{"compound": "Pb2 S1 Se3 Sn2", "space_group": "I4/mmm", "method": "DFT (PBE)", "V/N [Å3/atom]": 28.3}
{"compound": "C5 Ti4 W1", "space_group": "R-3m", "system": "(0001) biaxial strain, ε = -1.5%", "method": "DFT (PBEsol)", "V/N [Å3/atom]": 9.8}
{"compound": "Cr2In", "space_group": "I4/mmm", "method": "SevenNet-l3i5 (machine-learned potential)", "V/N [Å3/atom]": 14.5}
{"compound": "C2 N2 Ti3 V1", "space_group": "R3m", "method": "PET-MAD-S 1.6 (machine-learned potential)", "V/N [Å3/atom]": 9.6}
{"compound": "Se4 Sn1 Zr1", "space_group": "P-3m1", "system": "(0001) biaxial strain, ε = -1.2%", "method": "PBE+D3(BJ)", "V/N [Å3/atom]": 24.5}
{"compound": "Nb1 O6 Pb2 Sn1", "space_group": "P4/mmm", "system": "pressure: 9 GPa", "method": "MACE-MPA-0 (machine-learned potential)", "V/N [Å3/atom]": 13.3}
{"compound": "1T-NbTe2", "space_group": "P-3m1", "method": "PBE+D3(BJ)", "V/N [Å3/atom]": 25.1, "lab value": "NbTe2 (C2/m): volume 26.20 Å³/atom (diffraction)"}
{"compound": "Ba1 O2 S1 Ti1", "space_group": "P4/mmm", "method": "CHGNet 0.3.0 (machine-learned potential)", "V/N [Å3/atom]": 16.4}
{"compound": "Cr1 N2 Nb1", "space_group": "P4/mmm", "method": "PET-OMat-S (machine-learned potential)", "V/N [Å3/atom]": 10.1}
{"compound": "MgCuO2", "space_group": "P-6m2", "method": "DFT (PBEsol)", "V/N [Å3/atom]": 10.8}
{"compound": "Pb3 Si7", "space_group": "R3m", "method": "r2SCAN meta-GGA", "V/N [Å3/atom]": 25.6}
{"compound": "Co3 Cu3 Ni4", "space_group": "P3m1", "method": "DFT (PBEsol)", "V/N [Å3/atom]": 10.7}
{"compound": "molybdenum monophosphide", "space_group": "P6_3/mmc", "method": "DFT (PBEsol)", "V/N [Å3/atom]": 17.3, "lab value": "MoP (P-6m2): volume 14.35 Å³/atom (diffraction)"}
{"compound": "hafnium(IV) silicate", "space_group": "P-42_1m", "method": "DFT (PBEsol)", "V/N [Å3/atom]": 10.0, "lab value": "HfSiO4 (I41/amd): volume 10.73 Å³/atom (diffraction)"}
{"compound": "Cu2 Ga1 In1 O4", "space_group": "P-6m2", "method": "DFT (PBE)", "V/N [Å3/atom]": 12.8}
{"compound": "As1 In4 P1 Sb2", "space_group": "I-4", "system": "(001) biaxial strain, ε = -0.75%", "method": "PET-OMat-S (machine-learned potential)", "V/N [Å3/atom]": 31.8}